Calculated properties

Within SevenNet-0 (machine-learned potential), GePdTi [P-62m, No. 189] ((0001) in-plane biaxial strain of -1%) is found to have a strain energy of 1.029 meV atom⁻¹ and a mean in-plane stress σ_∥ (positive = tensile) of -1.069 GPa. Within GFN1-xTB (tight binding), rhombohedral graphite (C) [R-3m, No. 166] ((0001) in-plane biaxial strain of -1%) is found to have a strain energy of 8.265 meV atom⁻¹ and a mean in-plane stress σ_∥ (positive = tensile) of -15.83 GPa. Within DFT (PBEsol), TaNb4CrN6 [P3m1] (-0.8% uniaxial strain along [11-20]) is found to have a N(E) within ~0.4 eV of E_F of 0.301 states/eV per atom, a strain energy of 1.172 meV atom⁻¹ and a σ_uniaxial (tensile > 0) of -4.445 GPa. Within DFT (PBEsol), ordered Cs0.5Rb0.5Br [P-3m1, No. 164] is found to have a lattice parameter a of 4.834 Å, a lattice constant c of 8.548 Å, a ρ of 3.631 g/cc and an average distance from each atom to its closest neighbor of 3.483 Å. Within DFT (PBEsol), B20 GeRu [P2_13, No. 198] ((001) in-plane biaxial strain of +0.75%) is found to have a frequency of the lowest Γ-point optical mode (negative values denote imaginary frequencies) of 115.3 1/cm. Within DFT (PBE), CoDySi [Pnma, No. 62] is found to have a cell volume per atom of 16.4 Å^3/atom. When it is measured, the volume is 16.86 Å³/atom (diffraction). Pd2Si [P6_3/mmc, No. 194] (at 3 gigapascals) was studied in DFT (PBEsol), where its N(E) within ~0.2 eV of E_F equals 0.455 states/eV per atom. Ga4As3Bi [Pmm2] was studied in DFT (PBEsol), where its cell volume per atom equals 24.7 Å^3/atom. Sn2GeSiO8 [Cmmm] (-1% biaxial strain in the (010) plane) was studied in DFT (PBEsol), where its strain energy equals 4.806 meV atom⁻¹ and its mean in-plane stress σ_∥ (positive = tensile) equals -7.078 GPa. Al4Co2RhRu [Pmm2, No. 25] (+0.5% strain applied along the [001] axis) was studied in DFT (PBEsol), where its maximum distance from Co to its first-shell neighbors equals 2.923 Å and its mean strain normal to the load axis equals -0.117 %. Rb2Te [P6_3/mmc, No. 194] (at 3 gigapascals) was studied in vdW-DF-cx, where its conduction-band effective mass equals 0.24 m_e. Within DFT (PBEsol), HfZr3O8 [P-4m2] (-2% uniaxial strain along [110]) is found to have a lattice parameter a of 3.553 Å, a lattice constant c of 10.38 Å, a ρ of 7.353 g/cc, an average distance from each atom to its closest neighbor of 2.064 Å, a minimum first-shell coordination distance d_min of O of 2.059 Å and a maximum distance from O to its first-shell neighbors of 2.066 Å. α-MnTe ((0001) in-plane biaxial strain of -1%) was studied in DFT-LDA, where its magnetization M equals 0.00 μB per atom. ordered In0.5Ga0.5Te [P4/ncc, No. 130] was studied in rev-vdW-DF2, where its E_f equals -0.29 eV/atom. Within rev-vdW-DF2, CdTeMoO6 [P-421m] (-1.2% biaxial strain in the (001) plane) is found to have a lattice parameter a of 5.237 Å, a lattice constant c of 9.138 Å, a ρ of 5.724 g/cc, an average distance from each atom to its closest neighbor of 1.879 Å, a minimum first-shell coordination distance d_min of Mo of 1.731 Å and a maximum distance from Mo to its first-shell neighbors of 1.862 Å. Experimentally, unstrained CdTeMoO6 (tetragonal, P-421m) has a density of 5.59 g/cm³ (directly measured density). Experimentally, unstrained CdTeMoO6 (P-421m) has a = 5.284, c = 9.059 Å (powder X-ray diffraction). Within PBE+D4, BrIn2Sb [P-6m2, No. 187] (at 4 gigapascals) is found to have a calculated energy band gap of 0.00 eV. Within DFT (PBEsol), bcc In is found to have a N(E) within ~0.4 eV of E_F of 0.455 states/eV per atom. Within rVV10, γ-CuTi-type AgTi is found to have a cell volume per atom of 17.6 Å^3/atom. Measurements on AgTi (P4/mmm) find a volume of 17.17 Å³/atom (diffraction). Within DFT (PBE), ordered Si0.25Ge0.75 [P-4m2, No. 115] ((001) in-plane biaxial strain of +2.4%) (remark: without LO-TO splitting) is found to have a maximum zone-center phonon frequency (no LO-TO splitting) of 367 1/cm. Within DFT-LDA, Y3ScO6 [R3] (remark: doubtful) is found to have a hole effective mass (harmonic mean over directions) of 2.646 m_e. Within DFT (r2SCAN), Cr2P4TaW [Amm2, No. 38] ([100], [010] shear strain component = +4.5%) is found to have a calculated energy band gap of 0.00 eV. NbAl [I41/amd] was studied in SevenNet-l3i5 (machine-learned potential), where its cell volume per atom equals 17.0 Å^3/atom. Within DFT (PBEsol), CsGaOTe [Pmm2] is found to have a cell volume per atom of 28.8 Å^3/atom. SrCo2 [Fd-3m] was studied in DFT (PBEsol) (remark: without LO-TO splitting), where its maximum zone-center phonon frequency (no LO-TO splitting) equals 181 1/cm. PbSe2Te2Zn3 [Cm, No. 8] ((010) in-plane biaxial strain of +2.4%) was studied in SevenNet-l3i5+D3(BJ) (machine-learned potential), where its strain energy equals 5.612 meV atom⁻¹ and its mean in-plane stress σ_∥ (positive = tensile) equals 1.359 GPa. Within rSCAN, Ni2Au2In3Sn3 [P3m1] (-0.8% biaxial strain in the (10-10) plane) is found to have a N(E) within ~0.2 eV of E_F of 0.303 states/eV per atom. Within DFT (PBEsol), Au2CoSn [C2/m, No. 12] (at 0.5 gigapascals) is found to have a magnetization M of 0.44 μB per atom. WTeO6 [P4mm] was studied in DFT (PBE) (remark: doubtful: it includes the strain energy of another functional's geometry), where its E_f equals -1.42 eV/atom. Within DFT (PBEsol), Bi2O6W [Aea2, No. 41] (+1.6% strain applied along the [001] axis) is found to have a hole effective mass (harmonic mean over directions) of 3.499 m_e, a strain energy of 1.364 meV atom⁻¹ and a σ_uniaxial (tensile > 0) of 2.166 GPa. YScSi2O7 [C2] (+1.6% biaxial strain in the (100) plane, other dimensions held) was studied in PET-OMAD-S (machine-learned potential), where its strain energy equals 5.750 meV atom⁻¹ and its mean in-plane stress σ_∥ (positive = tensile) equals 4.605 GPa. GeO8SiZr2 [I-4, No. 82] ((001) in-plane biaxial strain of -3%) was studied in DFT (PBE), where its strain energy equals 27.27 meV atom⁻¹ and its mean in-plane stress σ_∥ (positive = tensile) equals -14.29 GPa. Within DFT (PBEsol), rutile TiO2 [P42/mnm] (-2.4% biaxial strain in the (100) plane) is found to have a lattice constant c of 2.872 Å, a ρ of 4.354 g/cc, an average distance from each atom to its closest neighbor of 1.925 Å, a minimum first-shell coordination distance d_min of O of 1.925 Å, a maximum distance from O to its first-shell neighbors of 1.981 Å and a perpendicular strain ε_⊥ along the (100) normal of 2.975 %. Experimentally, unstrained TiO2 (rutile, P42/mnm) has c = 2.96 Å and a density of 4.23 g/cm³ (natural mineral).